DFT results

With GGA-PBEsol, we obtain for cadmium carbonate (space group Pnma) a mass density of 5.300 g/cm3, a mean nearest-neighbor separation of 1.495 angstrom, a unit-cell parameter a of 5.747 angstrom, a length of lattice vector b of 5.101 angstrom, a lattice parameter c of 7.371 angstrom and a mean distance between the cadmium site and the 12 closest atoms of 2.599 angstrom. Measurements on CdCO3 (otavite, R-3c) find a density of 5.0265 g/cm³ (X-ray).

With GGA-PBE, we obtain for Ge2Sn3O10 (space group Cmmm) a mass density of 6.421 g/cm3, a mean nearest-neighbor separation of 1.963 angstrom, a unit-cell parameter a of 6.619 angstrom, a length of lattice vector b of 6.662 angstrom, a lattice parameter c of 15.52 angstrom and a mean distance between the germanium site and the 6 closest atoms of 1.939 angstrom.

Calculations on CaZn5O6 (space group P31m) with GGA-PBE yield a mass density of 4.863 g/cm3, a mean nearest-neighbor separation of 2.015 angstrom, a unit-cell parameter a of 5.841 angstrom, a lattice parameter c of 5.351 angstrom and a mean distance between the calcium site and the 4 closest atoms of 2.253 angstrom.

Calculations on Ag3Sn (space group Fm-3m) with GGA-PBEsol yield a mass density of 10.02 g/cm3, a mean nearest-neighbor separation of 2.877 angstrom, a unit-cell parameter a of 6.645 angstrom and a mean distance between the silver site and the 8 closest atoms of 2.877 angstrom. Measurements on Ag3Sn (Pmmn) find a density of 9.83 g/cm³ (aged filings).

With GGA-PBE, we obtain for CuAu-ordered GaAlN2 (space group P-4m2) a mass density of 4.624 g/cm3, a mean nearest-neighbor separation of 1.923 angstrom, a unit-cell parameter a of 3.168 angstrom, a lattice parameter c of 4.462 angstrom and a mean distance between the nitrogen site and the 4 closest atoms of 1.938 angstrom.

Calculations on hexagonal indium nitride with GGA-PBEsol yield a mass density of 6.946 g/cm3, a mean nearest-neighbor separation of 2.153 angstrom, a unit-cell parameter a of 3.531 angstrom, a lattice parameter c of 5.704 angstrom and a mean distance between the nitrogen site and the 4 closest atoms of 2.155 angstrom. Measurements on InN (P63mc) find a density of 6810 kg/m³ (wurtzite, 300 K) and a = 3.533, c = 5.693 Å (300 K).

With r2SCAN+rVV10, we obtain for SnMoSe4 (space group P3m1) a mass density of 6.214 g/cm3, a mean nearest-neighbor separation of 2.625 angstrom, a unit-cell parameter a of 3.624 angstrom, a lattice parameter c of 12.47 angstrom and a mean distance between the selenium site and the 3 closest atoms of 2.626 angstrom.

With GGA-PBE, we obtain for Ni2AlSe2 (space group I4/mmm) a mass density of 5.673 g/cm3, a mean nearest-neighbor separation of 2.533 angstrom, a unit-cell parameter a of 3.702 angstrom, a lattice parameter c of 12.91 angstrom and a mean distance between the aluminum site and the 8 closest atoms of 3.137 angstrom.

With GGA-PBE, we obtain for platinum (space group Im-3m) a mass density of 20.51 g/cm3, a mean nearest-neighbor separation of 2.738 angstrom, a unit-cell parameter a of 3.161 angstrom and a d_min(Pt–any atom) of 2.738 angstrom. When Pt (cubic, Fm-3m) is measured, the density is 21450 kg/m³ (293 K).

With r2SCAN meta-GGA, we obtain for GaPO4 (space group I-4) a mass density of 3.066 g/cm3, a mean nearest-neighbor separation of 1.582 angstrom, a unit-cell parameter a of 4.906 angstrom, a lattice parameter c of 7.413 angstrom and a mean distance between the gallium site and the 4 closest atoms of 1.822 angstrom. As measured, GaPO4 (α-quartz homeotype, P3121) has a density of 3.57 g/cm³ (single crystal, 298 K).

With GGA-PBE, we obtain for WVO4 (space group Cmmm) a mass density of 7.613 g/cm3, a mean nearest-neighbor separation of 1.967 angstrom, a unit-cell parameter a of 6.644 angstrom, a length of lattice vector b of 6.854 angstrom, a lattice parameter c of 2.862 angstrom and a mean distance between the vanadium site and the 6 closest atoms of 1.990 angstrom.

With GGA-PBEsol, we obtain for stannite-type copper zinc germanium sulfide a mass density of 4.512 g/cm3, a mean nearest-neighbor separation of 2.263 angstrom, a unit-cell parameter a of 5.248 angstrom, a lattice parameter c of 10.51 angstrom and a mean distance between the zinc site and the 4 closest atoms of 2.333 angstrom. Experimentally, Cu2ZnGeS4 (I-42m) has a density of 4.354 g/cm³ (stannite, 300 K, X-ray) and a = 5.34 Å.

Calculations on tellurium (space group P3121) (P = 4 GPa) with GGA-PBEsol yield a mass density of 7.284 g/cm3, a mean nearest-neighbor separation of 2.910 angstrom and a d_min(Te–any atom) of 2.910 angstrom. When Te (hexagonal-rhombohedral, P3121) at ambient pressure is measured, the density is 6.24 g/cm³ (293 K).

With GGA-PBEsol, we obtain for Ti4VC5 (space group R-3m) a mass density of 5.213 g/cm3, a mean nearest-neighbor separation of 2.120 angstrom, a unit-cell parameter a of 3.009 angstrom, a lattice parameter c of 36.86 angstrom and a mean distance between the titanium site and the 6 closest atoms of 2.138 angstrom.

With rev-vdW-DF2, we obtain for Sn5C4Ge (space group P3m1) a mass density of 6.456 g/cm3, a mean nearest-neighbor separation of 2.251 angstrom, a unit-cell parameter a of 3.657 angstrom, a lattice parameter c of 15.86 angstrom and an avg. 1NN shell distance (Sn site) of 2.223 angstrom.

With GGA-PBEsol, we obtain for MgV2O6 (space group C2/m) a mass density of 3.118 g/cm3, a mean nearest-neighbor separation of 1.737 angstrom, a unit-cell parameter a of 9.867 angstrom, a length of lattice vector b of 3.462 angstrom, a lattice parameter c of 7.000 angstrom and a lattice angle β of the conventional cell of 98.13 degrees. As measured, MgV2O6 (C2/m) has a = 9.28, b = 3.501, c = 6.731 Å (powder, X-ray diffraction, on the paper's own axes).

With DFT-LDA, we obtain for IrCuAl2 (space group Cmmm) a mass density of 8.328 g/cm3, a mean nearest-neighbor separation of 2.511 angstrom, a unit-cell parameter a of 5.280 angstrom, a length of lattice vector b of 8.655 angstrom, a lattice parameter c of 8.108 angstrom and a mean distance between the iridium site and the 10 closest atoms of 2.546 angstrom.

With GGA-PBE, we obtain for AsGa2Al5N8 (space group P-42m) a mass density of 4.149 g/cm3, a mean nearest-neighbor separation of 1.934 angstrom, a unit-cell parameter a of 4.515 angstrom, a lattice parameter c of 9.059 angstrom and a mean distance between the arsenic site and the 4 closest atoms of 2.145 angstrom.

Calculations on Ag2SeTe (space group R-3m) with GGA-PBEsol yield a mass density of 8.129 g/cm3, a mean nearest-neighbor separation of 2.753 angstrom, a unit-cell parameter a of 3.926 angstrom, a lattice parameter c of 19.39 angstrom and a mean distance between the tellurium site and the 6 closest atoms of 2.850 angstrom.

Calculations on SnSSe (space group P63mc) with PBE+D3(BJ) yield a mass density of 5.557 g/cm3, a mean nearest-neighbor separation of 2.710 angstrom, a unit-cell parameter a of 3.719 angstrom, a lattice parameter c of 11.46 angstrom and a mean distance between the tin site and the 6 closest atoms of 2.723 angstrom.

Calculations on Sn2ZrTiO6 (space group Pmm2) with GGA-PBE yield a mass density of 5.630 g/cm3, a mean nearest-neighbor separation of 1.998 angstrom, a unit-cell parameter a of 3.995 angstrom, a length of lattice vector b of 5.785 angstrom, a lattice parameter c of 6.030 angstrom and an avg. 1NN shell distance (Sn site) of 2.409 angstrom.

With GGA-PBEsol, we obtain for bcc scandium a mass density of 3.127 g/cm3, a mean nearest-neighbor separation of 3.142 angstrom, a unit-cell parameter a of 3.628 angstrom and a d_min(Sc–any atom) of 3.142 angstrom. As measured, it has a = 3.752 Å (β, bcc, 1623 K). As measured, Sc (hexagonal, P63/mmc) has a density of 2.99 g/cm³ (298 K).

With GGA-PBEsol, we obtain for titanium orthosilicate (space group I41md) a mass density of 4.258 g/cm3, a mean nearest-neighbor separation of 1.792 angstrom, a unit-cell parameter a of 6.179 angstrom, a lattice parameter c of 5.717 angstrom and a mean distance between the titanium site and the 6 closest atoms of 1.940 angstrom.

Calculations on Y3ScIn4Ga4N12 (space group P3m1) with GGA-PBEsol yield a mass density of 7.117 g/cm3, a mean nearest-neighbor separation of 2.227 angstrom, a unit-cell parameter a of 6.507 angstrom, a lattice parameter c of 7.750 angstrom and a mean distance between the gallium site and the 6 closest atoms of 2.208 angstrom.